Relaxed structures from a DFT study of B on Se's site in As2Se3 (C2/m)

They can include metastable forms and reference structures, such as a clean host or a free molecule. Learned potentials proposed many of the starting structures, and made any amorphous part.

A periodic cell (40 As, 1 B and 59 Se atoms, charge +3), relaxed in r2SCAN+rVV10:
100
Lattice="-13.6814 0 -0.0324 -6.0329 9.333 -9.487 -6.0329 -9.333 -9.487" pbc="T T T"
Se -14 -0.104 -18.69
As -16.365 -0.007 -17.704
B -24.149 0.842 -17.48
Se -11.979 1.696 -16.399
Se -11.861 -1.957 -16.312
Se -18.8 0 -16.291
Se -15.557 -1.849 -15.827
Se -15.533 1.802 -15.848
As -10.506 -0.04 -15.547
As -10.812 -3.706 -14.88
As -17.797 -1.847 -14.925
As -17.768 1.863 -14.932
As -10.707 3.968 -14.694
As -14.08 -3.653 -13.657
As -14.113 3.679 -13.668
As -14.077 0.013 -13.623
As -20.849 -1.83 -13.468
As -20.843 1.772 -13.44
Se -9.562 5.494 -12.923
Se -16.309 -3.676 -12.652
Se -16.332 3.696 -12.68
Se -9.481 -5.568 -12.611
Se -16.308 0.021 -12.642
Se -9.427 1.768 -12.589
Se -9.418 -1.853 -12.542
Se -13.143 -5.546 -12.314
Se -13.077 1.854 -12.265
Se -13.125 5.556 -12.332
Se -19.888 -3.734 -12.225
Se -13.079 -1.821 -12.234
Se -19.924 3.727 -12.19
Se -19.855 -0.017 -12.017
As -15.481 -5.428 -10.978
As -15.481 5.508 -10.895
As -8.734 -7.425 -10.826
As -8.705 -3.685 -10.764
As -15.466 -1.75 -10.818
As -15.5 1.88 -10.826
As -8.689 -0.023 -10.697
As -8.766 3.629 -10.74
As -8.797 7.451 -10.708
Se -17.869 -5.545 -9.873
Se -17.857 5.55 -9.86
Se -11.121 -7.423 -9.832
Se -11.032 -3.708 -9.796
Se -17.851 -1.819 -9.804
Se -17.84 1.925 -9.79
Se -11.098 3.679 -9.787
Se -11.17 7.428 -9.809
Se -11.042 -0.017 -9.745
Se -14.698 7.485 -9.327
Se -14.639 -7.483 -9.218
Se -7.835 -5.71 -9.162
Se -14.635 -3.684 -9.216
Se -14.637 0.051 -9.167
Se -14.607 3.765 -9.208
Se -7.915 5.628 -9.155
Se -7.814 -1.9 -9.079
Se -7.849 1.94 -9.118
As -17.075 7.356 -8.41
As -16.766 -7.008 -8.323
As -10.197 -5.653 -8.211
As -16.957 -3.524 -8.222
As -16.987 0.1 -8.19
As -10.267 5.618 -8.163
As -10.178 -1.888 -8.148
As -10.233 1.876 -8.143
As -16.92 3.745 -8.14
Se -12.667 -5.593 -6.813
Se -5.732 3.765 -6.766
Se -12.707 5.597 -6.776
Se -12.626 -1.873 -6.75
Se -5.753 0.071 -6.721
Se -12.635 1.869 -6.74
Se -5.724 -3.68 -6.65
Se -16.196 -5.705 -6.362
Se -16.169 -1.848 -6.384
Se -9.398 -3.767 -6.276
Se -9.399 0.009 -6.273
Se -16.184 1.894 -6.324
Se -9.428 3.779 -6.297
Se -16.201 5.658 -6.274
As -11.659 -3.756 -5.402
As -11.643 -0.002 -5.351
As -11.666 3.743 -5.365
As -4.708 -1.758 -5.331
As -4.76 1.921 -5.349
As -8.192 1.901 -4.252
As -14.842 -3.795 -4.166
As -8.164 -1.917 -4.249
As -14.941 -0.016 -4.135
As -14.927 3.76 -4.139
Se -3.502 -0.005 -3.256
Se -10.363 1.943 -3.252
Se -10.348 -1.904 -3.228
Se -13.985 -1.964 -2.77
Se -7.249 0.004 -2.743
Se -13.959 1.842 -2.738
As -9.498 -0.057 -1.448
Se -12.162 -0.14 -0.268

A periodic cell (40 As and 60 Se atoms), relaxed in r2SCAN+rVV10:
100
Lattice="-13.6814 0 -0.0324 -6.0329 9.333 -9.487 -6.0329 -9.333 -9.487" pbc="T T T"
Se -13.905 -0.002 -18.662
As -16.24 0.002 -17.692
Se -11.864 -1.857 -16.28
Se -18.708 0.001 -16.278
Se -11.853 1.865 -16.259
Se -15.471 -1.864 -15.845
Se -22.306 -0.012 -15.843
Se -15.466 1.851 -15.829
As -10.868 -3.718 -14.898
As -17.704 -1.86 -14.914
As -10.861 -0.001 -14.903
As -17.701 1.86 -14.906
As -10.85 3.726 -14.873
As -14.106 -3.729 -13.589
As -20.936 -1.873 -13.6
As -14.099 -0.008 -13.576
As -20.938 1.853 -13.596
As -14.111 3.724 -13.599
Se -9.5 -5.577 -12.657
Se -16.34 -3.71 -12.68
Se -16.337 0 -12.661
Se -9.498 1.858 -12.657
Se -16.344 3.719 -12.677
Se -9.509 5.586 -12.674
Se -9.487 -1.86 -12.64
Se -13.113 -5.597 -12.228
Se -19.939 -3.73 -12.233
Se -13.106 -1.869 -12.21
Se -19.944 -0.011 -12.219
Se -13.106 1.863 -12.219
Se -19.949 3.729 -12.232
Se -13.118 5.596 -12.239
As -8.738 -7.457 -10.799
As -15.572 -5.591 -10.811
As -8.729 -3.731 -10.787
As -15.574 -1.864 -10.796
As -8.728 -0.01 -10.784
As -15.575 1.858 -10.804
As -8.733 3.716 -10.798
As -15.576 5.596 -10.823
As -8.74 7.462 -10.805
Se -11.077 -7.46 -9.834
Se -17.913 -5.59 -9.813
Se -11.064 -3.724 -9.807
Se -17.911 -1.868 -9.813
Se -11.062 -0.008 -9.798
Se -17.913 1.859 -9.824
Se -11.071 3.715 -9.816
Se -17.919 5.596 -9.85
Se -11.081 7.469 -9.832
Se -14.705 -7.462 -9.194
Se -7.861 -5.613 -9.16
Se -14.695 -3.735 -9.182
Se -7.852 -1.863 -9.152
Se -14.701 0.006 -9.174
Se -7.858 1.885 -9.164
Se -14.706 3.749 -9.186
Se -7.865 5.608 -9.185
Se -14.712 7.477 -9.197
As -17.045 -7.469 -8.2
As -10.2 -5.61 -8.187
As -17.035 -3.726 -8.191
As -10.195 -1.867 -8.179
As -17.04 0.009 -8.194
As -10.2 1.881 -8.185
As -17.041 3.748 -8.21
As -10.205 5.613 -8.203
As -17.054 7.481 -8.224
Se -12.66 -5.603 -6.772
Se -12.65 -1.865 -6.763
Se -12.653 1.87 -6.77
Se -5.824 3.744 -6.767
Se -12.666 5.607 -6.785
Se -5.806 -3.734 -6.743
Se -5.802 0.005 -6.745
Se -16.283 5.609 -6.355
Se -16.267 -5.611 -6.343
Se -9.424 -3.75 -6.323
Se -16.258 -1.86 -6.325
Se -9.417 0.003 -6.312
Se -16.265 1.88 -6.343
Se -9.43 3.756 -6.338
As -11.653 -3.732 -5.393
As -4.803 -1.862 -5.364
As -11.649 0.008 -5.391
As -4.814 1.883 -5.384
As -11.658 3.746 -5.408
As -14.921 -3.742 -4.131
As -8.091 -1.867 -4.136
As -14.914 0.002 -4.136
As -8.087 1.879 -4.131
As -14.915 3.744 -4.127
Se -10.321 -1.865 -3.207
Se -3.47 0.011 -3.193
Se -10.318 1.888 -3.201
Se -13.928 -1.864 -2.757
Se -7.086 0.01 -2.767
Se -13.918 1.877 -2.769
As -9.537 0.007 -1.336
Se -11.877 0.008 -0.363

A periodic cell (20 As, 1 B and 29 Se atoms, charge +3), relaxed in r2SCAN+rVV10:
50
Lattice="-0.8078 0 9.4708 6.8407 -9.333 0.0162 6.8407 9.333 0.0162" pbc="T T T"
Se 11.873 0.002 0.127
Se 5.076 -5.512 0.248
Se 5.071 -1.809 0.28
Se 5.074 1.809 0.288
Se 5.072 5.515 0.257
As 9.488 -0.001 1.229
As 2.589 -1.833 1.277
As 2.605 1.835 1.288
As 9.586 -3.747 1.435
As 9.583 3.745 1.435
Se 7.069 -7.422 2.627
Se 7.073 7.427 2.627
Se 7.174 -3.719 2.73
Se 7.202 -0.005 2.709
Se 7.182 3.718 2.729
Se 3.496 -3.684 3.117
Se 3.496 3.687 3.107
Se 10.398 -1.898 3.19
Se 10.395 1.893 3.2
As 8.154 -5.557 4.136
As 8.154 -1.874 4.101
As 0.469 0.002 4.068
As 8.149 1.866 4.099
As 8.161 5.556 4.142
B 2.219 0.004 5.064
As 4.735 -5.62 5.262
As 4.748 5.624 5.275
As 5.244 -1.779 5.392
As 11.584 0.001 5.4
As 5.256 1.782 5.396
Se 2.729 -1.707 5.869
Se 2.737 1.716 5.855
Se 9.381 -3.809 6.202
Se 9.371 3.807 6.201
Se 9.297 0 6.349
Se 5.719 -7.426 6.668
Se 5.807 -3.688 6.745
Se 5.724 7.431 6.674
Se 5.817 3.688 6.753
Se 5.976 0 6.915
As 10.105 -1.82 8.106
As 10.112 1.827 8.111
As 3.445 -3.739 8.275
As 3.407 -0.004 8.254
As 3.451 3.733 8.286
Se 1.015 -0.003 9.032
Se 7.833 -1.88 9.219
Se 7.834 1.89 9.225
Se 7.869 -5.722 9.302
Se 7.861 5.71 9.301

A periodic cell (20 As, 1 B and 29 Se atoms, charge +3), relaxed in r2SCAN+rVV10 with forces of up to 0.11 eV/Å left:
50
Lattice="-0.8078 0 9.4708 6.8407 -9.333 0.0162 6.8407 9.333 0.0162" pbc="T T T"
Se 5.088 -5.697 0.284
Se 5.191 -2.045 0.282
Se 11.89 -0.027 0.303
Se 4.847 1.802 0.442
Se 4.972 5.574 0.363
As 2.497 1.647 0.652
As 2.847 -1.989 1.338
As 9.534 -3.692 1.436
As 9.487 0.064 1.401
As 9.568 3.684 1.38
B 1.973 1.714 2.603
Se 7.203 7.549 2.599
Se 7.142 0.058 2.74
Se 7.147 3.786 2.744
Se 6.827 -7.375 2.904
Se 7.075 -3.7 2.995
Se 3.496 -3.663 3.216
Se 10.323 -1.958 3.196
Se 10.296 1.852 3.253
Se 3.121 3.256 3.326
As 1.276 0.17 3.885
As 8.07 5.718 4.057
As 8.105 -1.752 4.166
As 8.076 1.942 4.163
As 8.003 -5.32 4.567
As 11.649 -0.081 5.44
As 4.912 5.497 5.354
As 4.846 -5.692 5.457
As 5.06 -1.913 5.499
As 4.991 1.785 5.504
Se 9.422 -3.866 6.202
Se 2.777 -1.872 6.263
Se 9.425 -0.078 6.297
Se 2.737 1.72 6.339
Se 9.453 3.714 6.28
Se 5.781 7.312 6.737
Se 5.743 -7.563 6.83
Se 5.859 3.711 6.831
Se 5.897 -3.817 6.862
Se 5.935 -0.047 6.94
As 3.471 -0.185 8.046
As 3.343 3.687 8.124
As 3.506 -3.807 8.214
As 10.192 1.836 8.17
As 10.204 -1.822 8.346
Se 0.991 -0.231 8.86
Se 7.781 -5.69 9.035
Se 7.847 -1.927 9.32
Se 7.822 1.882 9.304
Se 7.949 5.665 9.296

A periodic cell (20 As, 1 B and 29 Se atoms, charge +3), relaxed in HSE06 with forces of up to 0.14 eV/Å left:
50
Lattice="-0.8078 0 9.4708 6.8407 -9.333 0.0162 6.8407 9.333 0.0162" pbc="T T T"
Se 5.089 5.727 0.232
Se 11.872 0.012 0.254
Se 5.201 2.087 0.269
Se 4.927 -5.629 0.378
Se 4.8 -1.864 0.444
As 2.478 -1.642 0.674
As 9.587 -3.67 1.361
As 9.492 -0.112 1.4
As 2.916 2.046 1.364
As 9.54 3.599 1.457
Se 7.261 -7.524 2.591
B 1.943 -1.713 2.626
Se 7.194 -3.79 2.73
Se 7.179 -0.069 2.74
Se 6.802 7.436 2.897
Se 7.075 3.672 3.061
Se 10.306 -1.85 3.236
Se 10.308 1.936 3.184
Se 3.518 3.656 3.227
Se 3.092 -3.248 3.337
As 1.256 -0.156 3.884
As 8.09 -5.712 4.043
As 8.104 -1.949 4.158
As 8.102 1.74 4.172
As 8.049 5.282 4.62
As 4.873 -5.475 5.354
As 11.621 0.1 5.449
As 4.875 5.699 5.448
As 4.975 -1.773 5.486
As 5.066 1.907 5.503
Se 9.493 -3.723 6.23
Se 9.394 3.858 6.171
Se 9.412 0.063 6.286
Se 2.794 1.861 6.28
Se 2.746 -1.74 6.382
Se 5.721 -7.283 6.741
Se 5.853 -3.683 6.775
Se 5.712 7.583 6.835
Se 5.929 0.044 6.915
Se 5.874 3.814 6.86
As 3.426 0.198 8.023
As 10.203 -1.837 8.121
As 3.325 -3.632 8.174
As 3.513 3.825 8.23
As 10.168 1.821 8.353
Se 1.025 0.234 8.875
Se 7.806 5.73 9.022
Se 7.979 -5.653 9.324
Se 7.84 -1.911 9.318
Se 7.839 1.895 9.348

A periodic cell (20 As, 1 B and 29 Se atoms, charge +2, net moment 1 μB), relaxed in HSE06:
50
Lattice="-0.8078 0 9.4708 6.8407 -9.333 0.0162 6.8407 9.333 0.0162" pbc="T T T"
Se 11.887 -0.003 0.302
Se 5.015 1.893 0.294
Se 5.048 5.703 0.306
Se 5.074 -5.672 0.375
Se 4.96 -1.905 0.368
As 2.551 -2.086 1.179
As 9.489 0.026 1.249
As 2.932 2.372 1.347
As 9.666 -3.44 1.355
As 9.672 3.627 1.475
B 1.702 0.787 1.58
Se 7.065 -7.706 2.7
Se 7.125 0.058 2.71
Se 7.133 3.721 2.771
Se 7.087 7.34 2.754
Se 7.173 -3.671 3.048
Se 10.344 -1.847 3.182
Se 3.479 -3.717 3.316
Se 10.296 1.875 3.283
Se 3.722 3.827 3.401
As 1.659 -0.115 3.464
As 8.117 -1.713 4.124
As 8.059 1.867 4.119
As 8.078 5.557 4.139
As 8.353 -5.296 4.445
As 4.821 5.348 5.267
As 4.826 -5.606 5.398
As 11.751 0.005 5.524
As 4.799 1.655 5.516
As 4.848 -1.908 5.566
Se 9.401 -3.802 6.162
Se 9.518 0.049 6.295
Se 2.616 -1.931 6.418
Se 2.554 1.825 6.367
Se 9.463 3.746 6.384
Se 5.782 3.551 6.659
Se 5.816 -7.408 6.797
Se 5.827 -3.781 6.797
Se 5.745 7.492 6.924
Se 5.675 -0.075 7.071
As 3.269 3.579 8.023
As 3.349 -3.833 8.174
As 10.443 -1.778 8.244
As 10.247 1.898 8.177
As 3.298 -0.189 8.306
Se 7.869 -5.697 9.118
Se 7.926 1.906 9.236
Se 7.879 5.468 9.161
Se 7.829 -1.82 9.316
Se 0.731 -0.22 9.317

A periodic cell (20 As, 1 B and 29 Se atoms, charge +1), relaxed in HSE06:
50
Lattice="-0.8078 0 9.4708 6.8407 -9.333 0.0162 6.8407 9.333 0.0162" pbc="T T T"
Se 5.206 -1.779 0.167
Se 5.278 1.885 0.166
Se 11.791 0.065 0.292
Se 5.07 5.539 0.317
Se 4.898 -5.442 0.443
As 9.476 -0.169 1.222
As 2.762 1.888 1.246
As 9.602 -3.877 1.336
As 9.491 3.605 1.421
As 2.493 -1.741 1.542
Se 7.028 -0.096 2.639
Se 7.162 7.647 2.624
Se 7.311 -7.376 2.662
Se 7.129 -3.738 2.694
Se 10.243 1.839 3.035
Se 7.047 3.583 2.994
Se 10.272 -1.756 3.098
Se 3.38 -3.764 3.188
Se 3.54 3.911 3.197
As 8.052 -1.886 4
As 8.171 -5.518 4.093
As 8.04 1.672 4.056
As 0.702 0.069 4.156
As 8.236 5.2 4.437
As 4.377 1.014 4.649
B 2.563 0.008 5.036
As 4.788 -5.598 5.22
As 4.901 -2.028 5.288
As 11.728 0.076 5.42
As 5.077 5.727 5.488
Se 2.587 1.803 6.041
Se 2.611 -1.721 6.103
Se 9.341 3.731 6.077
Se 9.613 -3.602 6.176
Se 5.759 -0.039 6.375
Se 9.426 0.023 6.414
Se 5.765 -3.848 6.643
Se 5.743 -7.34 6.658
Se 5.881 7.677 6.788
Se 5.955 4.022 6.944
As 10.108 -1.898 8.046
As 3.504 0.018 8.216
As 10.035 1.712 8.214
As 3.835 3.775 8.17
As 3.312 -3.61 8.487
Se 7.877 -1.949 9.045
Se 7.804 1.911 9.128
Se 1.134 0.13 9.169
Se 7.917 -5.727 9.35
Se 7.844 5.98 9.408

A periodic cell (20 As, 1 B and 29 Se atoms, net moment 1 μB), relaxed in HSE06:
50
Lattice="-0.8078 0 9.4708 6.8407 -9.333 0.0162 6.8407 9.333 0.0162" pbc="T T T"
Se 4.962 -5.464 0.286
Se 5.009 -1.85 0.293
Se 5.015 1.824 0.28
Se 4.934 5.53 0.437
Se 11.503 -0.04 0.46
As 9.192 0.044 1.162
As 2.737 -1.657 1.374
As 9.563 3.915 1.372
As 9.479 -3.935 1.459
As 2.536 1.568 1.495
Se 7.047 -7.506 2.48
B 3.141 -0.056 2.753
Se 7.22 7.511 2.856
Se 7.131 -3.775 2.953
Se 3.521 -3.737 3.043
Se 7.184 3.796 2.997
Se 10.443 1.895 3.066
Se 10.368 -1.916 3.211
Se 5.061 0.03 3.176
Se 3.353 3.615 3.154
As 7.902 -5.858 3.978
As 8.195 5.698 4.125
As 1.704 -0.204 4.253
As 8.489 2.169 4.341
As 8.389 -2.267 4.426
As 5.318 -1.412 5.144
As 11.794 -0.042 5.375
As 4.88 5.667 5.357
As 5.051 -5.689 5.453
As 4.958 2.116 5.478
Se 2.987 -1.735 5.697
Se 9.431 3.636 6.111
Se 9.361 -3.779 6.151
Se 9.549 -0.032 6.305
Se 2.682 1.908 6.254
Se 5.828 7.441 6.717
Se 5.848 -7.609 6.778
Se 5.979 0.311 6.754
Se 5.847 -4.044 6.867
Se 5.802 3.973 6.864
As 3.376 0.162 8.126
As 10.07 1.749 8.085
As 3.356 -3.687 8.32
As 10.07 -1.929 8.296
As 3.238 3.701 8.407
Se 7.828 1.843 9.025
Se 7.809 -1.904 9.124
Se 1.05 -0.027 9.085
Se 7.814 -5.519 9.199
Se 7.861 5.579 9.175

A periodic cell (20 As, 1 B and 29 Se atoms, charge -1), relaxed in HSE06:
50
Lattice="-0.8078 0 9.4708 6.8407 -9.333 0.0162 6.8407 9.333 0.0162" pbc="T T T"
Se 1.707 0.024 0.042
Se 5.167 -1.725 0.224
Se 5.124 -5.487 0.292
Se 5.012 5.593 0.259
Se 11.852 -0.033 0.366
Se 5.181 1.942 0.394
As 2.698 -1.987 0.929
As 9.572 3.762 1.051
As 9.409 -3.592 1.197
As 9.576 -0.032 1.299
As 2.328 0.988 2.189
Se 7.08 3.805 2.594
Se 7.113 -3.585 2.731
Se 7.042 0.095 2.674
Se 7.122 -7.297 2.925
Se 7.346 7.45 2.897
Se 10.249 -1.635 3.204
Se 10.248 2.01 3.162
Se 3.5 3.845 3.302
Se 3.53 -3.834 3.397
B 2.059 -0.669 3.433
As 8.03 1.956 3.942
As 8.065 -5.419 4.124
As 8.03 -1.706 4.069
As 8.018 5.483 4.116
As 3.805 -1.581 4.162
As 4.523 5.343 4.988
As 1.303 0.002 5.245
As 4.835 1.671 5.324
As 5.121 -5.652 5.506
As 11.948 0.027 5.58
Se 2.536 1.889 6.131
Se 9.381 -3.614 6.233
Se 2.551 -1.845 6.192
Se 9.612 0.123 6.334
Se 5.671 3.651 6.366
Se 9.69 3.73 6.356
Se 5.909 -3.805 6.773
Se 5.806 0.096 6.866
Se 5.766 7.519 6.947
Se 5.928 -7.456 6.969
As 3.775 -3.864 8.01
As 10.334 -1.89 8.003
As 10.261 1.779 8.154
As 3.827 0.17 8.287
As 3.306 3.655 8.515
Se 7.919 5.634 8.945
Se 7.915 2.003 9.048
Se 7.791 -1.792 9.218
Se 7.887 -5.555 9.409

A periodic cell (20 As, 1 B and 29 Se atoms, charge -2, net moment 1 μB), relaxed in HSE06:
50
Lattice="-0.8078 0 9.4708 6.8407 -9.333 0.0162 6.8407 9.333 0.0162" pbc="T T T"
Se 5.063 5.438 0.24
Se 4.933 -5.526 0.326
Se 11.91 0.092 0.259
Se 4.983 1.785 0.382
Se 4.953 -1.812 0.471
As 9.537 -3.971 1.122
As 9.357 3.675 1.307
As 9.22 -0.431 1.645
As 2.554 1.643 1.604
As 2.484 -1.592 1.688
Se 7.085 -3.725 2.441
Se 7.103 -7.321 2.713
Se 7.04 7.45 2.707
B 3.046 0.041 2.937
Se 7.183 3.671 2.886
Se 3.407 3.739 3.035
Se 3.411 -3.646 3.101
Se 10.336 -1.999 3.132
Se 4.989 0.027 3.255
Se 10.396 1.85 3.286
As 8.011 -1.758 3.523
As 8 -5.492 3.931
As 8.031 5.738 4.054
As 8.421 2.223 4.477
As 1.786 0.079 4.576
As 5.289 1.495 5.24
As 4.861 -5.605 5.301
As 5.008 -2.026 5.302
As 11.83 0.04 5.415
As 5.121 5.625 5.539
Se 2.964 1.825 5.805
Se 2.654 -1.808 5.922
Se 9.366 3.829 6.106
Se 9.658 -3.731 6.268
Se 9.579 -0.062 6.307
Se 5.849 -7.379 6.661
Se 5.976 -0.31 6.736
Se 5.754 -3.877 6.786
Se 5.96 7.602 6.812
Se 6.024 3.956 6.907
As 3.422 3.849 8.069
As 10.291 -1.707 8.212
As 10.074 1.777 8.298
As 3.197 -3.683 8.519
As 3.341 0.019 8.478
Se 7.896 -5.534 8.939
Se 7.947 -1.835 9.146
Se 0.963 0.033 9.242
Se 7.828 1.829 9.188
Se 7.771 5.508 9.284

A periodic cell (20 As, 1 B and 29 Se atoms, charge -3), relaxed in HSE06:
50
Lattice="-0.8078 0 9.4708 6.8407 -9.333 0.0162 6.8407 9.333 0.0162" pbc="T T T"
Se 1.833 -0.291 0.056
Se 5.05 -5.475 0.279
Se 5.19 -1.865 0.274
Se 4.966 5.485 0.282
Se 11.899 -0.009 0.512
Se 4.891 1.675 0.578
As 9.423 -3.801 0.956
As 9.193 3.676 1.348
As 9.646 -0.044 1.416
As 2.736 1.792 1.782
As 2.765 -1.391 2.07
Se 7.052 3.547 2.538
Se 6.941 -3.718 2.635
Se 6.97 -0.123 2.615
Se 7.323 7.461 2.848
Se 6.928 -7.222 3.018
Se 3.407 3.857 3
Se 10.177 -1.96 3.157
B 3.015 0.336 3.271
Se 10.118 1.673 3.312
Se 3.389 -3.997 3.441
As 7.939 -1.91 3.952
As 7.814 1.763 3.971
As 8.05 -5.402 4.083
As 1.317 0.445 4.454
As 4.511 1.241 4.477
As 8.226 5.952 4.512
As 4.766 -2.058 5.16
As 4.749 -5.619 5.374
As 11.958 0.069 5.463
As 5.228 5.626 5.489
Se 2.645 1.963 5.857
Se 2.503 -1.815 6.03
Se 9.763 -3.683 6.283
Se 5.595 -0.096 6.251
Se 9.684 -0.046 6.302
Se 9.412 3.608 6.388
Se 5.751 -3.755 6.606
Se 5.907 -7.403 6.802
Se 5.985 3.876 6.774
Se 6.078 7.618 6.804
As 3.439 3.928 8.007
As 10.292 -1.632 8.153
As 10.19 2.076 8.206
As 3.243 -3.681 8.495
As 3.247 -0.072 8.584
Se 7.899 -5.475 8.831
Se 7.998 -1.745 8.92
Se 7.907 1.845 9.138
Se 7.808 5.566 9.445

A periodic cell (20 As, 1 B and 29 Se atoms, charge +3), relaxed in DD-RSH-CAM with forces of up to 0.12 eV/Å left:
50
Lattice="-0.8078 0 9.4708 6.8407 -9.333 0.0162 6.8407 9.333 0.0162" pbc="T T T"
Se 5.187 2.051 0.246
Se 4.945 -5.586 0.343
Se 11.88 0.024 0.267
Se 5.075 5.711 0.253
Se 4.841 -1.813 0.417
As 2.496 -1.652 0.659
As 2.874 2.008 1.337
As 9.583 -3.679 1.392
As 9.505 -0.068 1.413
As 9.535 3.67 1.445
Se 7.257 -7.542 2.607
B 1.976 -1.716 2.616
Se 7.187 -3.789 2.753
Se 7.191 -0.056 2.752
Se 6.838 7.383 2.909
Se 7.092 3.687 3.023
Se 10.329 1.959 3.205
Se 3.522 3.659 3.22
Se 3.117 -3.258 3.336
Se 10.316 -1.851 3.255
As 1.282 -0.17 3.9
As 8.106 -5.714 4.062
As 8.104 -1.941 4.171
As 8.123 1.755 4.182
As 8.014 5.319 4.583
As 4.885 -5.498 5.36
As 11.615 0.081 5.433
As 4.838 5.701 5.44
As 4.973 -1.791 5.492
As 5.055 1.919 5.492
Se 9.41 3.871 6.196
Se 9.449 -3.714 6.258
Se 9.399 0.07 6.292
Se 2.781 1.87 6.266
Se 2.727 -1.736 6.35
Se 5.739 -7.32 6.738
Se 5.837 -3.7 6.811
Se 5.862 3.827 6.849
Se 5.709 7.569 6.822
Se 5.909 0.041 6.923
As 3.454 0.189 8.03
As 3.337 -3.685 8.124
As 10.182 -1.839 8.153
As 3.492 3.815 8.209
As 10.174 1.825 8.339
Se 1.008 0.234 8.874
Se 7.797 5.699 9.035
Se 7.961 -5.656 9.323
Se 7.839 -1.885 9.334
Se 7.844 1.909 9.355

A periodic cell (20 As, 1 B and 29 Se atoms, charge +2, net moment 1 μB), relaxed in DD-RSH-CAM:
50
Lattice="-0.8078 0 9.4708 6.8407 -9.333 0.0162 6.8407 9.333 0.0162" pbc="T T T"
Se 4.956 -1.914 0.35
Se 11.891 -0.002 0.303
Se 5.036 1.883 0.278
Se 5.04 5.659 0.294
Se 5.075 -5.656 0.365
As 2.545 -2.075 1.188
As 9.643 -3.494 1.348
As 9.502 0.025 1.29
As 2.958 2.366 1.334
As 9.643 3.649 1.449
B 1.698 0.799 1.581
Se 7.082 -7.655 2.727
Se 7.148 0.035 2.717
Se 7.148 3.717 2.774
Se 7.077 7.347 2.751
Se 7.182 -3.712 3.023
Se 10.355 -1.86 3.182
Se 3.485 -3.713 3.295
Se 10.312 1.859 3.283
Se 3.737 3.813 3.395
As 1.647 -0.108 3.472
As 8.126 -1.754 4.134
As 8.075 1.857 4.141
As 8.091 5.562 4.152
As 8.362 -5.349 4.439
As 4.836 5.389 5.281
As 4.808 -5.612 5.382
As 11.726 -0.008 5.502
As 4.823 1.698 5.524
As 4.845 -1.902 5.559
Se 9.402 -3.802 6.183
Se 9.491 0.021 6.31
Se 2.608 -1.919 6.394
Se 2.57 1.826 6.352
Se 9.443 3.737 6.363
Se 5.792 3.6 6.712
Se 5.792 -7.423 6.785
Se 5.811 -3.781 6.815
Se 5.739 7.479 6.903
Se 5.674 -0.068 7.082
As 3.296 3.638 8.025
As 3.356 -3.814 8.168
As 10.396 -1.778 8.242
As 10.241 1.901 8.187
As 3.299 -0.155 8.283
Se 7.875 -5.666 9.12
Se 7.87 5.465 9.179
Se 7.847 -1.832 9.316
Se 0.708 -0.212 9.318
Se 7.908 1.898 9.254

A periodic cell (20 As, 1 B and 29 Se atoms, charge +1), relaxed in DD-RSH-CAM:
50
Lattice="-0.8078 0 9.4708 6.8407 -9.333 0.0162 6.8407 9.333 0.0162" pbc="T T T"
Se 5.145 -1.822 0.182
Se 11.786 0.039 0.216
Se 5.176 1.876 0.198
Se 4.991 -5.534 0.302
Se 5.032 5.595 0.288
As 9.531 -3.798 1.323
As 2.666 -1.779 1.34
As 9.48 -0.068 1.295
As 2.756 1.94 1.264
As 9.521 3.695 1.421
Se 7.229 -7.427 2.691
Se 7.145 -3.735 2.725
Se 7.125 -0.014 2.745
Se 7.238 7.503 2.665
Se 7.146 3.732 2.788
Se 10.322 -1.834 3.135
Se 10.295 1.87 3.143
Se 3.523 3.81 3.124
Se 3.506 -3.753 3.157
As 8.17 -5.552 4.098
As 8.123 -1.877 4.067
As 8.097 1.86 4.116
As 0.711 0.032 4.185
As 8.18 5.557 4.153
As 4.4 1.065 4.722
B 2.598 0.003 5.021
As 4.746 -5.633 5.332
As 4.973 -2.03 5.325
As 11.65 0.027 5.407
As 5.019 5.644 5.48
Se 2.642 -1.749 6.055
Se 2.538 1.768 6.102
Se 9.566 -3.718 6.181
Se 9.358 3.793 6.188
Se 9.349 0.011 6.34
Se 5.772 -0.034 6.435
Se 5.695 -7.436 6.736
Se 5.775 -3.836 6.764
Se 5.788 7.605 6.791
Se 5.904 3.955 6.953
As 10.101 -1.83 8.104
As 10.037 1.814 8.143
As 3.745 3.821 8.142
As 3.451 0.023 8.217
As 3.411 -3.728 8.324
Se 1.089 0.041 9.128
Se 7.834 -1.891 9.152
Se 7.793 1.897 9.22
Se 7.868 -5.711 9.324
Se 7.873 5.817 9.372

A periodic cell (20 As, 1 B and 29 Se atoms, net moment 1 μB), relaxed in DD-RSH-CAM:
50
Lattice="-0.8078 0 9.4708 6.8407 -9.333 0.0162 6.8407 9.333 0.0162" pbc="T T T"
Se 4.962 -5.493 0.278
Se 5.007 -1.847 0.284
Se 4.987 1.814 0.293
Se 11.541 -0.03 0.441
Se 4.935 5.535 0.377
As 9.237 0.035 1.191
As 9.468 -3.902 1.433
As 2.712 -1.656 1.391
As 9.534 3.889 1.374
As 2.559 1.578 1.482
Se 7.051 -7.514 2.544
B 3.132 -0.047 2.762
Se 7.214 7.509 2.82
Se 7.153 -3.761 2.93
Se 3.536 -3.718 3.037
Se 7.203 3.792 2.972
Se 10.463 1.903 3.095
Se 3.385 3.608 3.132
Se 10.401 -1.925 3.198
Se 5.048 0.024 3.2
As 7.939 -5.843 3.997
As 8.202 5.713 4.117
As 1.667 -0.167 4.253
As 8.4 -2.235 4.412
As 8.491 2.165 4.366
As 5.303 -1.458 5.171
As 11.781 -0.035 5.378
As 4.98 2.079 5.446
As 4.881 5.648 5.367
As 5.048 -5.659 5.456
Se 2.963 -1.742 5.727
Se 9.425 3.676 6.121
Se 9.348 -3.782 6.154
Se 2.69 1.884 6.184
Se 9.529 -0.021 6.276
Se 5.807 7.438 6.741
Se 5.825 -7.587 6.794
Se 5.977 0.284 6.78
Se 5.855 -4.02 6.891
Se 5.801 3.953 6.874
As 3.374 0.111 8.12
As 10.087 1.792 8.113
As 3.349 -3.696 8.315
As 10.076 -1.923 8.253
As 3.225 3.692 8.378
Se 7.81 -1.896 9.142
Se 1.037 -0.038 9.079
Se 7.825 1.849 9.07
Se 7.796 -5.531 9.197
Se 7.847 5.563 9.172
